Calculated properties

NbMoSe4 (space group No. 187) | rev-vdW-DF2 | lattice constant a: 3.376 Å | lattice constant c: 12.89 Å | density: 6.588 g/cm³ | mean distance to the nearest neighbour: 2.573 Å | shortest distance from Se to its first shell of neighbours: 2.554 Å | longest distance from Se to its first shell of neighbours: 2.592 Å
SnCSi6 (space group No. 111), under biaxial strain of -1.5% in the (001) plane | GFN1-xTB (tight binding) | theoretical band gap: 0.00 eV
Mn9Co2ZnO16 (space group No. 5) | r²SCAN | net magnetic moment: 0.04 μB/atom
HfZr2TiO8 (space group No. 82) | PBE (remark: doubtful: it includes the strain energy of another functional's geometry) | formation energy: -3.30 eV/atom
hexagonal gallium telluride (space group No. 194) | r2SCAN+D3(BJ)-ATM | bulk modulus: 24 GPa; vs measured: GaTe (C2/m): bulk modulus = 36.1 GPa (high-pressure diffraction)
ZrTi2Nb2N5 (space group No. 160), uniaxially strained by -2.4% along [0001] | PBEsol | energy relative to the unstrained cell: 5.144 meV/atom | uniaxial stress, positive in tension: -6.571 GPa
CoAgMgSb (space group Pmn21) | PBEsol | net magnetic moment: 0.00 μB/atom
ordered Ta0.5Nb0.5P (space group No. 25) | PET-OMat-S (machine-learned potential) | bulk modulus: 192 GPa